Calculated properties

r2SCAN gives MgY2HfO6 [R3, No. 146] a formation energy of -3.64 eV/atom.
PBEsol predicts that B2S3 [Cmc21] has a static k value of 8.6.
MACE-MPA-0 (machine-learned potential) predicts that NaBi2 [Fd-3m, No. 227] has a vL (polycrystal) of 2.368 km s⁻¹, a speed of sound (shear waves, polycrystal) of 0.999 km s⁻¹ and a Debye temperature from elastic wave velocities of 103.7 K.
HSE06 gives InGa4PAs4 [R3m] (+1.5% biaxial strain in the (0001) plane, other dimensions held) a lowest zone-centre optic mode frequency (negative when imaginary) of 41.87 cm-1.
LDA predicts that CdZn5Te6 [P-4m2, No. 115] has a computed min. direct gap of 0.838 eV.
HSE06 gives rock-salt TiN a DOS within ~0.2 eV of EF of 0.329 states/eV per atom and an average band velocity magnitude at EF of 9.094 10⁵ m/s.
BEEF-vdW gives AuAgIn4 [P4/mmm, No. 123] a computed band gap of 0.00 eV.
HSE06 predicts that CuGaSeTe [I2_12_12_1, No. 24] has a computed min. direct gap of 1.231 eV. In experiments on CuGaSeTe (I-42d), the band gap is 1.4 eV (film, optical transmittance and reflectance).
LDA predicts that Cs2YbCl4 [I4/mmm, No. 139] has a cell volume per atom of 31.7 Å^3/atom.
HSE06 gives MgPbF6 [R-3, No. 148] (at the lattice parameters of CdPbF6) a computed min. direct gap of 5.077 eV.
HSE06 gives SrBrI [P4/nmm, No. 129] a computed band gap of 4.75 eV. Measurements on SrBrI (Pnma) find an optical gap of 5.7 eV (78 K).
r2SCAN gives BiFeO3 [Pm, No. 6] (remark: not the ground state) a computed band gap of 0.95 eV.